First-principles data

MgGeN2 [R-3m, No. 166] | GGA-PBE | theoretical band gap 2.44 eV; vs measured: MgGeN2 (Pna21): band gap = 4.28 eV (film, optical transmittance)